DFT results

InGaSe$_{2}$ in P3m1, ultrathin sheet, 3-layer stack by r2SCAN+D3(BJ) (remark: doubtful) => electron affinity 4.26 eV
CaMg$_{6}$ZnO$_{8}$ in P4/mmm, neutral Li interstitial, relative to the pure elements, supercell of 32 atoms by LAK (remark: doubtful: it includes the strain energy of another functional's geometry) => formation energy 4.26 eV
Mo$_{2}$Rh$_{3}$Co$_{3}$ in P-6m2, substitutional Mn on the Co site, 1 out of 9 by DFT (r2SCAN) => a-axis lattice constant 5.317 Å, cell parameter along the c axis 4.267 Å, mean dopant-site bond length (CN = 12) 2.674 Å, relative change in volume per atom 0.969 %
Mn2ZrWO8 in Cmmm, (010) surface, 3.5 Å film by DFT (r2SCAN) (remark: not the ground state) => E$_{surf}$ 0.54 J m-2
CaFeGe$_{2}$O$_{6}$ in C2/c, (001) surface plane, 10.4 Å thick by DFT-PBEsol => E$_{vac}$ − E$_{VBM}$ 3.48 eV
rubidium ozonide (RbO$_{3}$) in P2$_{1}$/c, (001) surface plane, 11.2 Å thick by DFT-PBEsol => E$_{surf}$ 0.07 J m-2
V$_{15}$Ru in Pm-3m, neutral vanadium vacancy defect (site 4 of 4), 32-atom supercell, Ru-rich conditions by DFT (r2SCAN) => formation energy 2.73 eV
Y$_{3}$NiZn$_{2}$Al$_{3}$ in P-62m, (10-10) surface plane, 18.0 Å thick by hybrid DFT (HSE06) => average DOS within approximately ±0.2 eV of the Fermi level 0.487 states/eV per atom
BaCa$_{2}$Br$_{6}$ in P-31m, (11-20) surface plane, 14.7 Å thick by vdW-DF2 => E$_{vac}$ − E$_{VBM}$ 7.22 eV
V3Mo4 in R-3, Cr substituting for Mo (next to 2 Mo and 6 V), 1 in 16 by MS1 => average DOS within approximately ±0.4 eV of the Fermi level 0.736 states/eV per atom
pentavanadium octasulfide (V$_{5}$S$_{8}$) in C2/m by hybrid DFT (HSE06) => average DOS within approximately ±0.4 eV of the Fermi level 0.184 states/eV per atom, degree of spin polarisation around E$_{F}$ 68.14 %, largest local spin magnetic moment μ$_{spin}$ 2.005 μ_B [lab value: ordered moment = 1.5 μB (for V, neutron diffraction)]
BaMgSeSO8 in R3 by DFT-PBEsol => heat of formation -1.92 eV/atom